Simulation summary

With r2SCAN, we obtain for α-ZnMoO4 (on the r2SCAN+rVV10 structure) (remark: of the electrons alone, at long wavelengths) a refractive index of 1.89 and a birefringence of 0.0613.
Calculations on tetragonal LuNi2B2C (I4/mmm, #139) with PBE0 yield an elastic constant C33 of 277 GPa, an elastic constant C44 of 67.4 GPa and an elastic constant C66 of 130 GPa. Experimentally, it has a C33 of 306.8 GPa (77 K, ultrasonic phase method), a C44 of 59.7 GPa (77 K, ultrasonic phase method) and a C66 of 157.1 GPa (77 K, ultrasonic phase method).
With revPBE, we obtain for RbC8 (Fddd) a volume of 14.1 Å³/atom.
Calculations on zircon-type YVO4 with HSE06 yield a lattice constant a of 7.124 Å and a lattice constant c of 6.263 Å. As measured, it has a = 7.123, c = 6.291 Å (zircon).
Calculations on L21 Ni2TiIn with PBE yield a spin moment of Ni of 0.00 μB and a spin moment of Ti of 0.00 μB.
Calculations on orthorhombic GdFeO3 with PBE (remark: without LO-TO splitting) yield a highest zone-center phonon of 542 cm-1. Experiment gives it a highest zone-centre phonon of 640.5 cm⁻¹ (powder, 80 K, Raman).
With rVV10, we obtain for monoclinic Ti3O5(OH)2 (C2/m, #12) a calculated band gap of 3.02 eV. In the lab, Ti3O5(OH)2 (layered trititanate, C2/m) shows a band gap of 3.65 eV (nanostructure, UV-vis diffuse reflectance).
Calculations on zincblende CuBr with LDA yield an electronic permittivity of 6.76. Experiment gives it an electronic permittivity of 4.4 (optical dielectric constant).
With optB86b-vdW, we obtain for tetragonal Hf3Ge2 (P4/mbm, #127) a volume of 18.6 Å³/atom.
With optB86b-vdW, we obtain for trigonal ZrSeS (P3m1, #156) a lattice constant a of 3.709 Å and a lattice constant c of 5.999 Å.
With r2SCAN+rVV10, corrected for spin-orbit coupling, we obtain for monoclinic NaSbS2 (C2/c, #15) a formation energy of -0.81 eV/atom.
Calculations on cubic Fe3Al2Si3O12 (Ia-3d, #230) with BEEF-vdW yield a spin moment of Fe of 3.49 μB.